First-principles data

MACE-MPA-0 (machine-learned potential) gives PdCu4Sb (space group F-43m, no. 216) (at 4 GPa) a volume of 14 Å³/atom.

PET-OMat-S (machine-learned potential) predicts that SrAg3Ga (space group I4mm, no. 107) has a shear modulus (Hill average) of 10.54 GPa, a Young's modulus (Hill average) of 29.67 GPa, an elastic constant C11 of 79.10 GPa, an elastic constant C12 of 28.24 GPa, an elastic constant C13 of 51.09 GPa and an elastic constant C33 of 61.81 GPa.

DFT-PBEsol predicts that 2H-ScCuO2 (-2% uniaxial strain along [0001]) has a calculated smallest direct gap of 2.369 eV. As measured, unstrained ScCuO2 (3-layer polytype, R-3m) has an optical gap of 3.88 eV (powder, UV-vis absorption spectra).

DFT (LDA) predicts that ZrSnS3Te (space group P3m1, no. 156) has a volume of 23 Å³/atom.

PBEsol+DMFT gives ZrRu2Sn (space group Fm-3m) a largest lasting moment of a d shell in the paramagnet of 0.000 μB and a largest instantaneous moment of a d shell of 1.438 μB.

DFT-HSE06 gives A15 V3Ge (+2.4% uniaxial strain along [110], other dimensions held) a density of states within about 0.2 eV of the Fermi level of 0.854 states/eV per atom, an energy relative to the unstrained cell of 5.382 meV/atom and a uniaxial stress, positive in tension of 6.703 GPa.

DFT-r2SCAN predicts that CrCu3Te3Se (space group R3m) has a magnetic moment of 0.1 μB/atom.

vdW-DF-cx predicts that LaCuSnS3 (space group P2_1/m, no. 11) (-2% biaxial strain in the (001) plane) has an energy relative to the unstrained cell of 3.298 meV/atom and a mean in-plane stress, positive in tension of -1.318 GPa.